formula	space group	case	method	remark	result	experiment
CuAl3	P-3m1	-	GGA-PBEsol	-	cell length a 2.788 Å; lattice constant c 8.814 Å	-
Ba₃ZrHf₂O₉	P4/mmm, no. 123	neutral Ba monovacancy (site 1 of 2), 30-atom cell	GGA-PBEsol	doubtful	total magnetic moment per cell 1.964 Bohr magnetons	-
Zn₂La	Fd3̄m, no. 227	Al atom occupying a Zn lattice site, 6.25% Al	GGA-PBE	-	electronic DOS in a window of about ±0.4 eV centered on the Fermi energy 0.611 states/eV per atom	-
Ta₂Co	I4/mcm, no. 140	(101) surface, 3.9 Å film	GGA-PBE	-	electronic DOS in a window of about ±0.2 eV centered on the Fermi energy 1.326 states/eV per atom	-
MgCd₂SeTe₂	P3m1, no. 156	-	PET-MAD-S 1.6 (machine-learned potential)	-	single-crystal elastic constant C44 12.95 GPa; Hill-averaged Poisson ratio 0.339; aggregate compressional wave velocity VP 3.462 km/s; S-wave velocity of the polycrystalline material 1.710 km/s; Debye temperature from elastic wave velocities 179.6 K	-
HfSnSe₄	P2/m, no. 10	As atom occupying a Se lattice site (next to 2 Hf and 1 Sn), 1 in 16	PBE+D3(BJ)	-	electronic DOS in a window of about ±0.4 eV centered on the Fermi energy 0.199 states/eV per atom	-
Li₃Cl₂I	I4/mmm, no. 139	(100) surface, 3.9 Å film	HSE	-	calculated Eg 4.41 eV	-
K2PtCl6-type rubidium hexachlorotitanate(IV)	-	(111) surface, 11.8 Å film	GGA-PBEsol	doubtful: it includes the strain energy of another functional's geometry	E_surf 0.13 J/m²	-
HfSnS₄	Imma, no. 74	-	GGA-PBEsol	-	electron effective mass 0.26 mₑ	-
HfZr₂Se₆	R3̄, no. 148	atomically thin sheet, 2 layers	r²SCAN+D3(BJ)	-	cleavage energy 0.36 J/m²	-
VOTe	Cmmm, no. 65	(100) surface, 9.6 Å film	GGA-PBE	-	E_surf 0.19 J/m²	-
YTeCl	P6₃mc, no. 186	(112̄0) surface, 4.2 Å film	r²SCAN	-	E_surf 0.36 J/m²	-
InGaO3	R3c	neutral In-on-Ga antisite, 40-atom cell, from the pure elements	PBE+D3(BJ)	doubtful: it includes the strain energy of another functional's geometry	ΔEf 0.63 eV	-
LaAs₃O₉	C222₁, no. 20	neutral O monovacancy (site 1 of 5), 26-atom cell, from the pure elements	r²SCAN	doubtful: it includes the strain energy of another functional's geometry	ΔEf 2.52 eV	-
FeTi₂S₂Se₂	C2/m, no. 12	(110) surface, 9.7 Å film	GGA-PBEsol	doubtful	vacuum work function 4.81 eV	-
ordered W₀.₅Mo₀.₅Te₂	-	Br atom occupying a Te lattice site (next to 2 Mo and 1 W) in a sheet, 6.25% Br	GGA-PBEsol	doubtful	total magnetic moment per cell 0.329 Bohr magnetons; max. atomic spin moment ms 0.060 Bohr magnetons	-
BiSbI₆	R3, no. 146	-	PBE+D3(BJ)	-	volume per atom 41.3 Å^3/atom	-
NbSnS₂	P6₃/mmc, no. 194	O atom occupying a S lattice site, 6.25% O	DFT-LDA	-	electronic DOS in a window of about ±0.4 eV centered on the Fermi energy 0.281 states/eV per atom	-
Mg₄SnGeSi₂N₈	P1, no. 1	neutral Si monovacancy (site 1 of 2), 32-atom cell, from the pure elements	r²SCAN+rVV10	doubtful: it includes the strain energy of another functional's geometry	ΔEf 11.17 eV	-
WTe₂ (tungsten(IV) telluride)	Pmn2₁, no. 31	atomically thin sheet, 2 layers	GGA-PBE	-	vacuum work function 4.35 eV	WTe2 (Pmn21): work function 4.9 eV ((001) face, laser ARPES)
YHf₂B₆	R3̄m, no. 166	-	GGA-PBEsol	-	bulk modulus B 230 GPa	-
Ta3Nb3As2P4	Cm	-	MACE-MPA-0 (machine-learned potential)	-	volume per atom 16.2 Å^3/atom	-
RuIrGaAl	P4mm	-	GGA-PBEsol	-	enthalpy of formation -0.61 eV per atom	-
γ′-Cu₃Al	-	(100) surface, 6.3 Å film	r²SCAN	-	E_surf 1.50 J/m²	-